First-principles data

formula & space group & system & functional & remark & result & experiment \\
\hline
Sc-Ta-Nb-Re compound ScTaNb$_2$Re$_2$ & Imm2 & zirconium-on-niobium substitution, 25% Zr doping & PBE & - & a 5.305 Å; lattice parameter b 5.544 Å; lattice parameter c 7.524 Å; average distance from the dopant site to its 6 nearest neighbors 2.745 Å; change in cell volume per atom 1.730 % & - \\
Si & - & (111) surface, hydrogen-terminated film, 18.8 Å thick & revPBE & - & computed minimum direct energy gap 1.660 eV & bulk Si (diamond, Fd-3m): smallest direct gap = 3.4 eV (approximate) \\
Cd2Zn2S3Se & Cm & Al substituting for Cd (next to 4 S), 1 in 8 & PBEsol & - & a 14.81 Å; lattice parameter b 3.990 Å; lattice parameter c 6.900 Å; average distance from the dopant site to its 4 nearest neighbors 2.302 Å; change in cell volume per atom -0.407 % & - \\
Zr2V3Fe & R-3m & Na substituting for Zr, 1 in 8 & PBEsol & - & substitution energy 3.8 eV & - \\
BiSbSTe2 & Pm & - & PBEsol & without LO-TO splitting & ω$_{max}$(Γ) 228 cm⁻¹ & - \\
PdPtGeSi & Pmc2$_1$ & neutral platinum monovacancy, 32-atom cell, chemical potentials of the pure elements & PBE & - & E$_f$ 1.4 eV & - \\
Ca$_2$NF & R-3m & (11-20) surface, 5.3-Å-thick slab & PBE+D3 & doubtful: it includes the strain energy of another functional's geometry & surface energy 1.5 J m⁻² & - \\
Sn4Ge3C & P-43m & - & r2SCAN & - & electronic DOS in a window of about ±0.4 eV centered on the Fermi energy 0.111 states/eV per atom; mixing enthalpy with respect to F-43m SnGe and F-43m SnC 158.6 meV per atom & - \\
tantalum niobium nitride Ta$_2$Nb$_3$N$_5$ & Amm2 & (010) surface, 14.8-Å-thick slab & PET-MAD-S 1.6 (machine-learned potential) & - & surface energy 3.5 J m⁻² & - \\
GaAl3PAs3 & R3m & (11-20) surface, 4.0 Å film & PBE & - & ionization energy 5.6 eV & - \\
AlGaB$_2$N$_4$ & P3m1 & cadmium-on-gallium substitution, substituted fraction x = 1/4 & PBE & doubtful & total magnetization of the cell 0.003 Bohr magnetons; largest local spin magnetic moment μ$_{spin}$ 0.000 Bohr magnetons & - \\
AlGa$_3$AsSb$_3$ & R3m & neutral arsenic monovacancy, 32-atom cell, chemical potentials of the pure elements & rev-vdW-DF2 & doubtful: it includes the strain energy of another functional's geometry & E$_f$ 2.3 eV & - \\
barium titanium zirconium oxide Ba$_2$TiZrO$_6$ & Fm-3m & bismuth-on-zirconium substitution, substituted fraction x = 1/4 & PW91 & doubtful: it includes the strain energy of another functional's geometry & substitution energy 8.8 eV & - \\
Cd3Se2Te & Cmc21 & Sb substituting for Se, 1 in 12 & PBE & doubtful: the moment doesn't fit the electron count, so bands are partly filled on this k-mesh & total magnetization of the cell 0.586 Bohr magnetons; largest local spin magnetic moment μ$_{spin}$ 0.305 Bohr magnetons & - \\
PbCdTe2 & P63mc & sheet, 1 layer & MS2 & - & computed E$_g$ 0.0 eV & - \\
Pb$_5$S$_4$Te & R-3m & - & optB86b-vdW & doubtful & m$_e$* 0.15 m_0 & - \\
Ir2GaPb & P-6m2 & (11-20) surface, 3.9 Å film & optB88-vdW & - & work function Φ 4.5 eV & - \\
ZrAsBr & P3m1 & two-dimensional structure, 1 layer thick & PBE+D3(BJ) & - & cleavage energy E$_{cl}$ 0.4 J m⁻² & - \\
W2MoSi6 & C222 & - & PBEsol & - & compression modulus 230 GPa & - \\
CdI2-type PtO$_2$ & - & two-dimensional structure, 4-layer & PBE+D3(BJ) & - & m$_e$* 0.92 m_0 & - \\
alpha-GeSe & Pnma & two-dimensional structure, 1 layer thick & vdW-DF-cx & - & electron affinity 3.5 eV & GeSe (Pnma): electron affinity = 4.27 eV (ionisation energy less the band gap) \\
CdAlCrS4 & Imma & - & PBE & - & m$_e$* 0.41 m_0 & - \\
copper tin oxide CuSnO$_2$ & P4mm & two-dimensional structure, 1 layer thick & PBEsol & doubtful & electronic DOS in a window of about ±0.2 eV centered on the Fermi energy 0.290 states/eV per atom & - \\
MoGeSi & P2$_1$/m & - & PBEsol & - & electronic DOS in a window of about ±0.4 eV centered on the Fermi energy 0.133 states/eV per atom & - \\
tantalum vanadium phosphide TaVP$_2$ & C2 & iron-on-vanadium substitution (site 2 of 2), 11.1% Fe doping & PBEsol & - & a 4.575 Å; lattice parameter b 10.98 Å; lattice parameter c 7.173 Å; average distance from the dopant site to its 6 nearest neighbors 2.409 Å; change in cell volume per atom -0.297 % & - \\
MoSeTe & P-6m2 & bromine-on-selenium substitution, substituted fraction x = 1/8 & PBE+D3(BJ) & - & a 3.395 Å; lattice parameter c 13.20 Å; average distance from the dopant site to its 3 nearest neighbors 2.642 Å; change in cell volume per atom 0.623 % & - \\
Gd-Pt compound GdPt$_3$ & - & (111) surface slab, ~9 Å thick, outermost Gd replaced by Zr & PBEsol & - & average nearest-neighbor distance 2.776 Å; thickness d from the bottommost to the topmost atom 6.965 Å; distance from a substituted site to the nearest host atom in the film 2.739 Å & - \\
Ca$_2$NCl & R-3m & silicon-on-nitrogen substitution, substituted fraction x = 1/7 & MACE-MPA-0+D3(BJ) (machine-learned potential) & - & substitution energy 3.5 eV & - \\
CdHgSeTe & P3m1 & - & PBEsol & - & formation energy -0.3 eV/atom & - \\
TaSi$_3$C$_4$ & P3m1 & neutral tantalum monovacancy, supercell of 32 atoms & MS2 & doubtful & electronic DOS in a window of about ±0.4 eV centered on the Fermi energy 0.155 states/eV per atom & - \\
NiGe & - & (001) film, about 9 Å thick & PBE & - & work function Φ 4.5 eV & - \\
tin zinc telluride SnZnTe$_2$ & R3m & copper-on-zinc substitution, substituted fraction x = 1/7 & MACE-MPA-0+D3(BJ) (machine-learned potential) & - & substitution energy 0.8 eV & - \\